Computed values

formula  symmetry  system  measured  theory  result
Ca$_{2}$Ga$_{2}$GeO$_{7}$  P2$_{1}$  -  -  DD-r2SCANH with spin-orbit coupling  E$_{g}$^dir − E$_{g}$ (DD-r2SCANH) 0.10 eV
ordered Sr$_{0.125}$Ca$_{0.875}$Zn$_{3}$O$_{4}$  P1  (1$\bar{1}$0) surface  -  r2SCAN  surface energy γ 0.72 J/m^2
V$_{5}$Ge$_{3}$B  P6$_{3}$/mcm  -  -  r2SCAN  compression modulus 137 GPa
ordered In$_{0.75}$Al$_{0.25}$N  Cm  -  -  r2SCANh  average volume per atom 14.1 A^3/atom
hexagonal WSi$_{2}$  P6$_{2}$22  -  density 10.12 g/cm³ (CrSi2 type (C40), X-ray density)  r2SCAN  mass density 9.96 g cm⁻³; formation energy with respect to competing phases 72 meV per atom; cohesive energy per atom 6.01 eV/atom
Ca$_{15}$Cu$_{16}$ZnO$_{32}$  C2/m  -  -  r2SCAN+U  net magnetic moment μ 0.00 μB/atom
V$_{6}$IrAl  Pm$\bar{3}$  (210) surface  -  r2SCAN  surface energy γ 2.87 J/m^2
L10 MnGa  P4/mmm  (101) surface  -  r2SCAN  r2SCAN molecular adsorption energy of H$_{2}$O -0.36 eV
CaBi$_{2}$Ta$_{2}$O$_{9}$  Cmc2$_{1}$  -  -  HSE06  calculated VBM–CBM gap 4.28 eV
Cd24Be7SnO32  Cm  -  -  HSE06  calculated VBM–CBM gap 0.53 eV
MgZn$_{2}$N$_{2}$  P$\bar{3}$m1  -  -  HSE06+D3  calculated VBM–CBM gap 1.68 eV
Ta$_{3}$Ga$_{2}$  P4$_{1}$32  -  -  r2SCAN  net magnetic moment μ 0.00 μB/atom
ordered HgTe$_{0.25}$Se$_{0.75}$  Pmn2$_{1}$  -  -  r2SCAN+rVV10  elongation of the Wulff shape 1.47; equilibrium morphology flatness 1.011; weighted surface energy of the Wulff shape 0.28 J/m^2; E$_{f}$ of a 5 nm nanoparticle -0.135 eV/atom; sphericity (Wulff construction) 0.92
BiAl7Si16O42(O2)3  P1  -  -  r2SCAN+rVV10  net magnetic moment μ 0.00 μB/atom
Ta$_{7}$Co$_{6}$ mu phase  -  compare: mixture  -  LDA against the same mixture relaxed again  formation energy with respect to competing phases (LDA) -159 meV per atom
Sc$_{3}$Pt$_{7}$Si$_{4}$  C2/m  -  -  r2SCAN  E$_{f}$ -1.12 eV/atom
1T-Ta$_{2}$CS$_{2}$  P$\bar{3}$m1  -  -  r2SCAN  E$_{f}$ -1.06 eV/atom
sulvanite Cu3NbTe4  P-43m  (110) surface  -  r2SCAN  surface energy γ 0.54 J/m^2
Zr$_{12}$Ta$_{12}$C$_{18}$F  C2/m  no spin  -  r2SCAN  average volume per atom 13.5 A^3/atom
AgGaTeS  Cc  -  -  r2SCAN with spin-orbit coupling  CBM spin splitting (r2SCAN) 10 meV; r²SCAN linear spin-splitting constant α$_{CBM}$ 0.53 eV Å; r2SCAN Rashba fraction of the CBM spin texture 93 %; r²SCAN single-axis weight of the spin polarisation at the bottom of the conduction band 71 %; overall uniaxial spin fraction at the conduction band minimum in r²SCAN 71 %; ΔE$_{valley}$ (VBM, r2SCAN) 0.000 meV
TaNb$_{4}$Sb$_{4}$  I4/m  -  -  r2SCAN  net magnetic moment μ 0.00 μB/atom
Cu2HgSiTeS3  Cm  -  -  HSE06  net magnetic moment μ 0.00 μB/atom
BaPb2Bi2  R-3m  -  -  r2SCAN  average volume per atom 38.9 A^3/atom
KNd(SO$_{4}$)$_{2}$  C2/m  -  KNd(SO4)2 (P-1): volume 13.70 Å³/atom (diffraction)  r2SCAN  average volume per atom 13.6 A^3/atom